Calculated properties

| Crystal | Symmetry | Case | Method | Remark | Computed band gap [eV] | experiment |
|---|---|---|---|---|---|---|
| orthorhombic RbIn$_{3}$C$_{5}$ | Amm2, No. 38 | - | PBE | - | 0.00 | - |
| trigonal Mo$_{2}$WS$_{5}$Se | P3m1, No. 156 | - | LDA | - | 0.69 | - |
| trigonal Zn$_{2}$SSe | P3m1, No. 156 | (0001) biaxial strain, ε$_{∥}$ = +1%, ε$_{⊥}$ = 0 | PBE+D3(BJ) | - | 1.61 | - |
| CoSi2 | P6/mmm | - | SCAN | - | 0.00 | - |
| trigonal CuInP$_{2}$Se$_{6}$ (CIPSe) | P$\bar{3}$1c, No. 163 | (0001) plane strained biaxially by +1.5% | r²SCAN0 | doubtful: the step to a band edge, which was taken from another method's bands, may not hold here | 2.00 | - |
| monoclinic Ge$_{3}$Si$_{3}$N$_{8}$ | C2, No. 5 | (010) biaxial strain, ε$_{∥}$ = +2.25%, ε$_{⊥}$ = 0 | HSE06@PBE | - | 3.56 | - |
| rhombohedral NaNbO$_{3}$ (sodium niobate) | R3m, No. 160 | (0001) biaxial strain, ε$_{∥}$ = +1.5%, ε$_{⊥}$ = 0 | PW91 | - | 2.28 | unstrained NaNbO3 (Pbcm): band gap = 3.4 eV (photoconductivity) |
| rutile magnesium fluoride | P4$_{2}$/mnm, No. 136 | (001) plane strained biaxially by -2.4% | HSE06@PBE | - | 9.50 | unstrained MgF2 (P42/mnm): band gap = 12.2 eV |
| orthorhombic CaAg | Cmcm, No. 63 | (001) biaxial strain, ε$_{∥}$ = +1%, ε$_{⊥}$ = 0 | LDA | - | 0.00 | - |
| tetragonal In$_{3}$AlP$_{4}$ | P$\bar{4}$m2, No. 115 | - | WC | - | 1.06 | In3AlP4 (alloy, P63mc): band gap = 2.05 eV (nanostructure, 300 K, cathodoluminescence) |
| MgPb3O4 | I4mm | - | HSEsol | - | 2.98 | - |
| GeSiO4 | Cmmm | +3% uniaxial strain along [100] | PBE0 | - | 5.52 | - |
| hexagonal Ti$_{6}$GaSb | P$\bar{6}$m2, No. 187 | - | r²SCAN+rVV10 | - | 0.00 | - |
| monoclinic Ge$_{2}$SiN$_{4}$ | Cc, No. 9 | (001) biaxial strain, ε$_{∥}$ = -1.5%, ε$_{⊥}$ = 0 | PBE+D3(BJ) | - | 2.80 | - |
| argutite (germania) | - | (001) plane strained biaxially by +0.5% | HSE06@PBE | - | 3.37 | unstrained GeO2 (rutile, P42/mnm): band gap = 4.68 eV (10 K, optical absorption) |
| rhombohedral Ga$_{2}$ScAlO$_{6}$ | R3, No. 146 | 100% unlike-species pairs, R3 ordering | LDA | - | 3.70 | - |
| hexagonal HfSiO$_{4}$ (hafnium silicate) | P$\bar{6}$m2, No. 187 | (10$\bar{1}$0) plane strained biaxially by -2% | HSEsol | - | 6.34 | unstrained HfSiO4 (amorphous): band gap = 6.0 eV |
| Mn6ZnPbC2 | P4/mmm | on the lattice of Mn6ZnGaC2 | PBEsol | - | 0.00 | - |
| tetragonal Tl$_{2}$TaNbO$_{6}$ | P4/mmm, No. 123 | [110] axis strained uniaxially by +3% | PBEsol | - | 0.00 | - |
| chalcopyrite MgSiP2 | I-42d | +3% biaxial strain in the (001) plane | HSE06@PBE | - | 1.78 | unstrained MgSiP2 (chalcopyrite, I-42d): band gap = 2.34 eV (UV-vis-NIR transmittance) |
| SrBiO3 | P21/c | +4.5% biaxial strain in the (001) plane | r²SCAN | - | 0.54 | - |
| orthorhombic GeS | Pnma | - | HSE06@PBE | - | 1.62 | band gap = 1.65 eV (orthorhombic, direct) |
| monoclinic SnSiO$_{4}$ | Cc, No. 9 | - | HSE06@PBE | - | 4.51 | - |
| eta2-AlCu | - | (001) plane strained biaxially by +1% | r²SCAN | - | 0.00 | unstrained AlCu (C2/m): band gap = 0 eV (metallic, no gap) |
| orthorhombic NaLiGa$_{2}$Se$_{4}$ | C222$_{1}$, No. 20 | - | HSE06@PBE | - | 2.82 | - |
| MnCo6Pt | P4/mmm | +1.5% biaxial strain in the (100) plane, other dimensions held | r²SCAN | - | 0.00 | - |
| monoclinic As$_{2}$SiWO$_{8}$ | Pm, No. 6 | with the lattice vectors of Sb$_{2}$SiWO$_{8}$ | PBE | - | 1.97 | - |
| CuAu-ordered Ga$_{2}$PAs | - | [001] axis strained uniaxially by +0.5% | mBJ | - | 1.95 | unstrained Ga2PAs (alloy, F-43m): band gap = 2.0 eV (300 K) |
| Zn3SeTe2 | I-4m2 | - | PBEsol | - | 1.02 | - |
| In6AlGaTe8 | Amm2 | - | PBEsol | doubtful: the gap is so narrow that the bands may be crossed or inverted | 0.14 | - |
| orthorhombic Pt$_{3}$Cd$_{3}$Pb$_{2}$ | Pmm2, No. 25 | with the lattice vectors of Pt$_{3}$Cd$_{3}$Sn$_{2}$ | PBE | - | 0.00 | - |
| distorted antiperovskite Ca$_{3}$NAs | - | (010) plane strained biaxially by +0.5% | PBE0@PBE | - | 2.58 | - |